Crystal  Symmetry  Case  Theory  Remark  Result  expt.
LaNi2B2C  I4/mmm  -  WC  -  calculated VBM–CBM gap 0.00 eV  -
RuSi2  Fm-3m, no. 225  in the unit cell of NiSi2  DFT-LDA  -  lowest zone-center optical phonon frequency (negative if imaginary) 366.4 1/cm  -
orthorhombic perovskite barium metatitanate  -  [010] axis strained uniaxially by +1%  rigid-ion Morse (force field)  doubtful  volume per atom 12.9 Å^3/atom  unstrained BaTiO3 (Amm2): volume = 12.85 Å³/atom (diffraction)
TiAl2SrO6  R32, no. 155  -  MACE-MPA-0 (machine-learned potential)  -  volume per atom 10.4 Å^3/atom  -
Sn3HfO8  P2, no. 3  in the unit cell of HfTi3O8  DFT (PBE)  -  calculated lowest direct band-gap energy E_dir 3.058 eV  -
PbAl2ZrO6  P4/mmm  -  DFT-LDA  -  calculated lowest direct band-gap energy E_dir 2.698 eV  -
fluorite-type Al2Cu  Fm-3m  -  DFT (PBEsol)  -  B0 103 GPa  Al2Cu (I4/mcm): bulk modulus = 113.4 GPa (4.2 K, ultrasonic pulse-echo)
bulk Janus 3R-MoSSe  -  +3% axial strain along [11-20] at fixed cross-section  vdW-DF2  -  E(ε) − E(0) 8.687 meV per atom; uniaxial stress (tension positive) 4.061 GPa  -
Ba2Pd4PBi3  P4mm, no. 99  -  PW91  -  calculated VBM–CBM gap 0.00 eV  -
AlBAs2  P3m1  -  HSE03  -  calculated lowest direct band-gap energy E_dir 0.733 eV  -
FeLaSi  P4/nmm, no. 129  [110] axis strained uniaxially by -1%  DFT (PBEsol)  -  mean transverse normal strain 0.273 %  -
TiZrSr2O6  I4/m, no. 87  -  DFT (PBE)  -  calculated lowest direct band-gap energy E_dir 2.662 eV  -
Pb4CGe3  Amm2, no. 38  -  PBE+D3(BJ)  -  density of electronic states g(E) within roughly 0.2 eV on either side of the Fermi level 0.270 states/eV per atom  -
ordered Sn0.25Si0.75O2  Pmm2, no. 25  [001] axis strained uniaxially by -2%  PET-MAD-S 1.6 (machine-learned potential)  -  volume per atom 8.8 Å^3/atom  -
Mo2WS6  Cm, no. 8  [010] axis strained uniaxially by +1.5%  MACE-MPA-0+D3(BJ) (machine-learned potential)  -  volume per atom 17.8 Å^3/atom  -
A15 PbNb3  Pm-3n, no. 223  -  LAK  -  volume per atom 20.3 Å^3/atom  volume = 18.30 Å³/atom (diffraction)